With r2SCAN meta-GGA, we obtain for orthorhombic antiperovskite Ca3SiO (Pnma) a volume of 20.8 Å³ per atom. Experiment gives it a volume of 20.98 Å³/atom (diffraction).